Calculated properties

Task: estimate the HSE06 hybrid DFT result for monoclinic intermetallic Ta5W2 (space group C2/m, monoclinic).
Answer: bulk modulus B0 231 GPa

Q: What does MACE-MPA-0 (machine-learned potential) give for Na2O (space group P42/mnm)?
A: The bulk modulus B0 is 32 GPa.
Experiment gives Na2O (Fm-3m) a bulk modulus of 55.6 GPa (synchrotron powder X-ray diffraction in a diamond anvil cell).

Task: estimate the GGA-PBEsol result for tetragonal copper niobium selenide Cu3NbSe4 (space group I-42m, tetragonal).
Answer: bulk modulus B0 76 GPa

Task: estimate the EAM (force field) result for TiPt7 (space group P-6m2).
Answer: bulk modulus B0 246 GPa

Task: estimate the r2SCAN meta-GGA result for rhombohedral Be1 Mg3 S2 Se2 (space group R3m, rhombohedral).
Answer: bulk modulus B0 61 GPa

Task: estimate the vdW-DF-cx result for SnS (space group P-6m2).
Answer: bulk modulus B0 52 GPa
Experimentally, SnS (Pnma) has a bulk modulus of 36.6 GPa (synchrotron powder XRD under pressure).

Task: estimate the DFT-LDA result for Sc2MnCdC (space group P4/mmm) (remark: not the ground state; doubtful).
Answer: bulk modulus B0 142 GPa

Task: estimate the MACE-MPA-0 (machine-learned potential) result for Ir8FeCo (space group Cmmm).
Answer: bulk modulus B0 336 GPa

Q: What does GGA-PBEsol give for CdPbSSe (space group R3m)?
A: The bulk modulus B0 is 67 GPa.

Q: What does HSE06 hybrid DFT give for cubic tantalum germanide Ta7Ge (space group Pm-3, cubic) (lattice fixed to that of V7Ge)?
A: The bulk modulus B0 is 557 GPa.

Q: What does PET-OMAD-S (machine-learned potential) give for rhombohedral yttrium scandium aluminum nitride Y3Sc3Al2N8 (space group R3m, rhombohedral)?
A: The bulk modulus B0 is 191 GPa.

Q: What does PET-OMAD-S (machine-learned potential) give for rhombohedral rubidium sodium silver phosphide RbNa2Ag3P2 (space group R-3m, rhombohedral)?
A: The bulk modulus B0 is 33 GPa.

Task: estimate the PET-MAD-S 1.6 (machine-learned potential) result for orthorhombic ordered ScP0.2As0.8 (space group Immm, orthorhombic).
Answer: bulk modulus B0 92 GPa

Task: estimate the PET-OMat-S (machine-learned potential) result for tetragonal ordered MnIr2In0.5Al0.5 (space group P4/mmm, tetragonal).
Answer: bulk modulus B0 213 GPa

Task: estimate the HSE06 hybrid DFT result for cubic intermetallic TiRhCoCd (space group F-43m, cubic).
Answer: bulk modulus B0 186 GPa

Q: What does GGA-PBEsol give for orthorhombic intermetallic Au6Cu2Zn (space group Fmmm, orthorhombic)?
A: The bulk modulus B0 is 166 GPa.

Q: What does HSE06 hybrid DFT give for cubic Lu4 N1 O3 (space group Pm-3m, cubic) (lattice fixed to that of Sc4NO3)?
A: The bulk modulus B0 is 350 GPa.

Task: estimate the MACE-MPA-0+D3(BJ) (machine-learned potential) result for trigonal hafnium zirconium sulfide HfZr2S6 (space group P-31m, trigonal) (lattice fixed to that of HfTi2S6).
Answer: bulk modulus B0 69 GPa

Q: What does HSE06 hybrid DFT give for rhombohedral Bi1 C1 Zr6 (space group R-3, rhombohedral)?
A: The bulk modulus B0 is 113 GPa.

Task: estimate the PET-OMat-S (machine-learned potential) result for orthorhombic beryllium mercury copper selenide BeHgCuSe3 (space group Imm2, orthorhombic).
Answer: bulk modulus B0 59 GPa

Task: estimate the GGA-PBEsol result for tetragonal Ca2 O4 Si1 (space group I4/mmm, tetragonal) (pressure: 16 GPa).
Answer: bulk modulus B0 239 GPa
When Ca2 O4 Si1 (P21/c) at ambient pressure is measured, the bulk modulus is 103 GPa (powder).

Task: estimate the MACE-MPA-0 (machine-learned potential) result for tetragonal intermetallic FePdNi (space group I4mm, tetragonal).
Answer: bulk modulus B0 169 GPa

Task: estimate the PET-OMat-S (machine-learned potential) result for monoclinic intermetallic Co4Fe5Ni (space group P2/m, monoclinic).
Answer: bulk modulus B0 174 GPa

Task: estimate the PET-OMat-S (machine-learned potential) result for orthorhombic intermetallic Fe7Ni (space group Pmmm, orthorhombic).
Answer: bulk modulus B0 141 GPa